DFT results

When Ge<sub>2</sub>SSe (Pmc2<sub>1</sub>, no. 26) is calculated with rev-vdW-DF2, the electron effective mass m* is 0.24 mₑ.

We ran DFT (r2SCAN) on IrLa<sub>4</sub>Zn<sub>3</sub> (Fmmm, no. 69) and found that its a-axis lattice constant is 7.379 Å, its lattice constant b is 7.378 Å, its density ρ is 7.721 g cm⁻³, its mean nearest-neighbour distance is 3.176 Å and its avg. distance from Ir to its 8 NNs is 3.159 Å.

When the (311) surface of Pd3Cu (Pm-3m) (11.5 Å film) is calculated with DFT-PBEsol, the E<sub>surf</sub> is 1.97 J/m2.

We ran PET-OMat-S+D3(BJ) (machine-learned potential) on an Ir<sub>Sn</sub> center in S<sub>2</sub>Sn (I4<sub>1</sub>/amd, no. 141) (1/8 substitution) and found that its substitutional energy is 0.18 eV.

We ran hybrid DFT (HSE06) on a neutral O interstitial in Na4TiO4 (P-1) (36-atom cell, from the pure elements) (remark: doubtful: it includes the strain energy of another functional's geometry) and found that its energy of formation is 0.31 eV.

When a Sc<sub>Ca</sub> center in CaSb<sub>2</sub>Ti (R3m, no. 160) (1/7 substitution) is calculated with DFT (r2SCAN), the a-axis lattice constant is 4.100 Å, the unit-cell parameter c is 21.65 Å, the average bond length at the dopant site (6 nearest neighbors) is 3.058 Å and the ΔV<sub>atom</sub>/V<sub>atom</sub> is -1.782 %.

When a Ga<sub>In</sub> center in Ba<sub>2</sub>In<sub>2</sub>O<sub>5</sub> (C2/m, no. 12) (1/8 substitution) is calculated with hybrid DFT (HSE06), the a-axis lattice constant is 11.74 Å, the lattice constant b is 4.287 Å, the unit-cell parameter c is 6.345 Å, the average bond length at the dopant site (5 nearest neighbors) is 1.988 Å and the ΔV<sub>atom</sub>/V<sub>atom</sub> is -1.636 %.

When the (1 0 0) facet of Ir<sub>3</sub>MoTi<sub>4</sub> (I4/mmm, no. 139) (4.4 Å thick film) is calculated with DFT (r2SCAN), the E<sub>surf</sub> is 2.32 J/m2.

When the (1 1 0) facet of NiZn<sub>3</sub>Zr<sub>4</sub> (P4/mmm, no. 123) (4.6 Å thick film) is calculated with hybrid DFT (HSE06), the calculated VBM–CBM gap is 0.00 eV.

We ran DFT-PBEsol on a (11-20) film of CTa2 (about 8 Å thick, with Cr for the outermost Ta) and found that its D(E) averaged from about 0.2 eV below to about 0.2 eV above E<sub>F</sub> is 0.667 states/eV per atom, its spin polarisation near the Fermi level is -0.29 % and its largest local spin magnetic moment μ<sub>spin</sub> is 1.499 μB.

We ran DFT-PBEsol on rhombohedral FNdO and found that its cell volume per atom is 14.4 Å^3/atom. In the lab, FNdO (R-3m) shows a volume of 14.74 Å³/atom (diffraction).

We ran DFT-PBEsol on the (0 1 0) facet of AgBa<sub>2</sub>In<sub>2</sub> (C2/m, no. 12) (10.4 Å thick film) and found that its E<sub>surf</sub> is 0.64 J/m2.

We ran DFT-PBEsol on an Au<sub>Ti</sub> center in ramsdellite O<sub>2</sub>Ti (1/8 substitution) (remark: doubtful) and found that its calculated largest spacing between adjacent energy levels near the Fermi level is 0.672 eV. Measurements on undoped O2Ti (anatase, I41/amd) find a band gap of 3.2 eV (bulk).

When CdF<sub>4</sub>Rb<sub>2</sub> (I4/mmm, no. 139) is calculated with TASK, the calculated VBM–CBM gap is 6.40 eV.

We ran GAM on a neutral Cu-on-Ag antisite in IrAgCu6 (P4/mmm) (32-atom cell, from the pure elements) (remark: doubtful: it includes the strain energy of another functional's geometry) and found that its energy of formation is -0.62 eV.

We ran hybrid DFT (HSE06) on a Ga<sub>Zn</sub> center in HfO<sub>4</sub>Zn<sub>2</sub> (C2/m, no. 12) (1/10 substitution) (remark: doubtful: it includes the strain energy of another functional's geometry) and found that its substitutional energy is 1.41 eV.

We ran Stillinger-Weber (force field) on Cd<sub>2</sub>Hg<sub>2</sub>SSe<sub>3</sub> (P3m1, no. 156) and found that its G<sub>H</sub> is 26.17 GPa, its modulus of elasticity (Hill average) is 67.90 GPa, its single-crystal elastic constant C11 is 93.45 GPa, its single-crystal elastic constant C12 is 39.80 GPa, its single-crystal elastic constant C13 is 35.11 GPa and its single-crystal elastic constant C33 is 95.92 GPa.

We ran vdW-DF2 on Ni<sub>2</sub>PdPtSn<sub>4</sub> (P4mm, no. 99) and found that its cell volume per atom is 21.5 Å^3/atom.

When the (1 0 0) facet of Ag<sub>3</sub>Ba<sub>2</sub>S<sub>2</sub>Se<sub>2</sub> (I4/mmm, no. 139) (4.8 Å thick film) is calculated with DFT-PBEsol, the D(E) averaged from about 0.2 eV below to about 0.2 eV above E<sub>F</sub> is 0.489 states/eV per atom.

When the (100) surface of CeCu₂Si₂ (I4/mmm) (4.0 Å slab) is calculated with MACE-MPA-0 (machine-learned potential), the E<sub>surf</sub> is 1.40 J/m2.

When the (1 1 0) facet of Au<sub>6</sub>MgPd (Fmmm, no. 69) (9.3 Å thick film) is calculated with EAM (force field), the E<sub>surf</sub> is 0.87 J/m2.

We ran DFT (r2SCAN) on the (1 0 0) facet of Cl<sub>5</sub>Cs<sub>2</sub>FIr (I4mm, no. 107) (14.2 Å thick film) and found that its mean nearest-neighbour distance is 2.490 Å, its geometric slab thickness excluding atomic radii is 13.88 Å and its shortest interatomic contact is 1.949 Å.

When the (001) surface of scheelite-type ScVO4 (I41/a) (13.2 Å film) is calculated with r2SCAN+D3(BJ)-ATM, the E<sub>surf</sub> is 0.86 J/m2.

When Ni<sub>3</sub>Pd (P4/mmm, no. 123) is calculated with MEAM (force field), the bulk elastic modulus is 187 GPa.

When a Zn<sub>Al</sub> center (13-fold site) in Al<sub>6</sub>Ru<sub>5</sub> (C2/m, no. 12) (1/18 substitution) is calculated with PET-OMat-S (machine-learned potential), the substitutional energy is 1.41 eV.

We ran DFT (r2SCAN) on a neutral V<sub>Cd</sub> center (site 2 of 3) in Cd<sub>3</sub>HgTe<sub>4</sub> (P3m1, no. 156) (periodic cell with 32 atoms) and found that its mean radial displacement of the defect's first coordination shell (positive outward) is -0.200 Å and its maximum displacement of a host atom from its unrelaxed position is 0.275 Å.

We ran DFT (r2SCAN) on AuNaPbSe<sub>2</sub> (P-1, no. 2) and found that its a-axis lattice constant is 4.895 Å, its lattice constant b is 7.328 Å and its unit-cell parameter c is 7.862 Å.

When the (1 0 0) facet of Co<sub>4</sub>Ni<sub>5</sub> (I4/mmm, no. 139) (11.0 Å thick film) is calculated with SOGGA, the workfunction is 4.58 eV.

We ran optB88-vdW on Pt<sub>2</sub>RhSc (C2/m, no. 12) and found that its D(E) averaged from about 0.4 eV below to about 0.4 eV above E<sub>F</sub> is 0.793 states/eV per atom.

When a neutral Mo<sub>Al</sub> center (next to 8 Al, 2 Nb and 2 Ti) in Al<sub>12</sub>Mo<sub>2</sub>NbTi (I4/mmm, no. 139) (32-atom simulation cell, with respect to the elemental phases) is calculated with DFT (r2SCAN), the energy of formation is 1.60 eV.

We ran optB86b-vdW on WC-type NV (P-6m2, no. 187) and found that its cell volume per atom is 8.5 Å^3/atom. Experiment gives NV (Fm-3m) a volume of 8.79 Å³/atom (diffraction).

When the (1 1 0) facet of Ca<sub>2</sub>O<sub>7</sub>Ta<sub>2</sub> (C2/m, no. 12) (10.9 Å thick film) is calculated with hybrid DFT (HSE06), the mean nearest-neighbour distance is 1.927 Å, the geometric slab thickness excluding atomic radii is 9.895 Å and the shortest interatomic contact is 1.822 Å.